Computed values

HfNbV₂O₈ (space group P2), without spin polarization; DFT (PBE); average volume per atom 12 Å3/atom
InGaO₃ (space group R3̄), uniaxial [11̄00] strain of +1%; DFT (PBEsol); average volume per atom 11 Å3/atom [observed: unstrained InGaO3 (P63/mmc): volume = 11.42 Å³/atom (diffraction)]
Cd4Mg2S3Se3 (space group P3m1); DFT (PBEsol); calculated minimum direct band gap 1.048 eV
Fe₂Ni (space group P3̄m1); DFT (PBE); net magnetization 2.0 μ_B/atom
Cd₃SeTe₂ (space group I4̄m2), under biaxial strain of +0.8% in the (001) plane; PBE0@PBE (remark: doubtful: the k-mesh, or the interpolation on it, may be too coarse); calculated minimum direct band gap 1.942 eV
AlB₃N₄ (space group Pmm2); SevenNet-0+D3(BJ) (machine-learned potential); formation energy from the elements -0.9 eV per atom
rhenium (Re) (space group P6₃/mmc), uniaxial [0001] strain of +3%; PET-MAD-S 1.6 (machine-learned potential); E(ε) − E(0) 19.41 meV/atom; uniaxial stress σ (positive in tension) 14.23 GPa
AuTe₂I (space group Pmma), under biaxial strain of -1.5% in the (010) plane; PBE+D3(BJ); E(ε) − E(0) 2.958 meV/atom; average in-plane stress (tensile positive) -1.028 GPa
BiSb₃Se₂Te₄ (space group Cm), under biaxial strain of +1.6% in the (001) plane; HSE06@PBE (remark: doubtful: the gap is so narrow that the bands may be crossed or inverted); calculated energy gap 0.1 eV
ordered GaTe₀.₅Se₀.₅, two-dimensional (2D) nanosheet, +1% uniaxial strain along the shortest lattice vector; DFT (r2SCAN); calculated energy gap 1.6 eV
CuPt-ordered GaAlAs2 (space group R3m), -4.5% uniaxial strain along [0001]; MACE-MPA-0 (machine-learned potential); E(ε) − E(0) 18.07 meV/atom; uniaxial stress σ (positive in tension) -5.391 GPa
Ca2AlTaO6 (space group P4/mmm); SevenNet-l3i5 (machine-learned potential); bulk modulus K 176 GPa
SrPbTi₂O₆ (space group P4/mmm); LAK; average volume per atom 12 Å3/atom
MnNiSSe (space group Pmc2₁), uniaxial [100] strain of +1%; DFT (PBEsol); longest center-to-vertex distance in the Se coordination polyhedron 2.474 Å
titanium orthosilicate (TiSiO₄) (space group I4̄); DFT (PBEsol); bulk modulus K 100 GPa
Ba4InNbO8 (space group C2/m), at 12 GPa; HSE06@PBE; calculated energy gap 4.0 eV
KAsGeO (space group R3m); DFT (r2SCAN); density 2.581 g/cm3; average nearest-neighbour interatomic distance 2.098 Å; lattice constant a 4.735 Å; c 20.14 Å; mean distance between the Ge site and its first-shell neighbors 1.685 Å
Hf3ZrO8 (space group P-42m), +1% biaxial strain in the (001) plane; DFT (PBE); E(ε) − E(0) 3.859 meV/atom; average in-plane stress (tensile positive) 5.412 GPa
NiAuMg2 (space group P4/mmm), -1% biaxial strain in the (110) plane; revPBE; DOS near EF (about ±0.2 eV) 0.433 states/eV per atom; Fermi-surface average of vF 6.811 10⁵ m/s
Ga₄Al₂P₅As (space group Cm); DFT (PBEsol); average volume per atom 21 Å3/atom
lanthanum aluminum oxide (LaAlO₃) (space group I4/mcm); hybrid DFT (HSE06); calculated energy gap 5.0 eV [observed: LaAlO3 (amorphous): band gap = 5.6 eV]
Li₂AgP (space group Cmcm); MACE-MPA-0 (machine-learned potential); average volume per atom 17 Å3/atom
ordered W₀.₅Mo₀.₅S₂, two-dimensional (2D) nanosheet, uniaxial strain of -1% in the sheet plane, transverse to the shortest primitive vector; DFT (PBE); harmonic mean of the directional hole effective masses 0.507 mₑ
ZrNbO₄ (space group P4/mmm), uniaxial [001] strain of +2.4%; DFT (PBE); average volume per atom 11 Å3/atom
BaPbTi₂O₆ (space group I4mm), under biaxial strain of +2% in the (110) plane; DFT (PBE) (remark: doubtful); c 9.473 Å
15R-ZnS (space group R3m), -1.2% uniaxial strain along [11-20]; DFT (PBE); average volume per atom 21 Å3/atom [observed: unstrained ZnS (15-layer polytype, R3m): volume = 19.85 Å³/atom (diffraction)]
IrNiRuSi₆ (space group Imm2); PET-OMat-S (machine-learned potential); average volume per atom 15 Å3/atom
calcium fluoride (CaF₂) (space group Pmc2₁); DFT (PBEsol); ΔE vs. fluorite phase 189.4 meV/atom
tetragonal strontium hafnate, under biaxial strain of -1.5% in the (001) plane; MACE-MPA-0+D3(BJ) (machine-learned potential); average volume per atom 13 Å3/atom
Li₂ZrMoO₄ (space group P6̄m2); MACE-MPA-0 (machine-learned potential); average volume per atom 11 Å3/atom
InLiO (space group C2/m), at 4 GPa; DFT (PBE); average volume per atom 16 Å3/atom
10H-silicon carbide (space group P3m1), at 15 GPa; DFT (r2SCAN); ΔV/V0 -5.720 %